Calculated properties

With GGA-PBEsol, we obtain for orthorhombic EuIrSn2 (Cmcm) a cell volume per atom of 22.3 Å³ per atom.

With rigid-ion Morse (force field), we obtain for cubic Ba6ZrO8 (Fm-3m) a cell volume per atom of 21.1 Å³ per atom.

Calculations on PbGeO4 (Pnc2) with BLYP+D3(BJ) (remark: doubtful: it relaxed to a cell whose proportions differ from the given one's by over 8%) yield a cell volume per atom of 12.0 Å³ per atom.

With r²SCAN, we obtain for orthorhombic Ga2In2B2AsSb5 (Pmm2) a cell volume per atom of 25.7 Å³ per atom.

With HSE, we obtain for tetragonal BeCd2HgTe4 (I-42m) a cell volume per atom of 31.5 Å³ per atom.

With GGA-PBEsol, we obtain for orthorhombic TaCo6Al5 (Cmmm) a cell volume per atom of 11.8 Å³ per atom.

With r²SCAN, we obtain for tetragonal ScPd5Ag2 (I4/mmm) a cell volume per atom of 15.9 Å³ per atom.

Calculations on monoclinic Cu2HgGeSTe3 (Cm) with r²SCAN yield a cell volume per atom of 26.3 Å³ per atom.

With WC, we obtain for Nb3Rh (Pm-3n) a cell volume per atom of 16.7 Å³ per atom. In the lab, it shows a volume of 16.73 Å³/atom (diffraction).

With r2SCAN+rVV10, we obtain for orthorhombic Ni2PtAgCu4 (Pmm2) a cell volume per atom of 12.3 Å³ per atom.

With r²SCAN, we obtain for monoclinic YScMn2CSi2 (Cm) a cell volume per atom of 15.0 Å³ per atom.

With HSE, we obtain for monoclinic ordered In0.2Ga0.8As0.8Sb0.2 (Cm) a cell volume per atom of 25.1 Å³ per atom.

Calculations on MoSSe (R3m) with r2SCAN+D3(BJ) yield a cell volume per atom of 19.1 Å³ per atom.

Calculations on orthorhombic CdSnBiSb (I212121) with PET-MAD-S 1.6 (machine-learned potential) yield a cell volume per atom of 36.5 Å³ per atom.

With r²SCAN, we obtain for triclinic TiMo2W3PtAl (P1) a cell volume per atom of 15.5 Å³ per atom.

Calculations on Ca2Au10AlGa (P-4m2) with GGA-PBEsol yield a cell volume per atom of 18.6 Å³ per atom.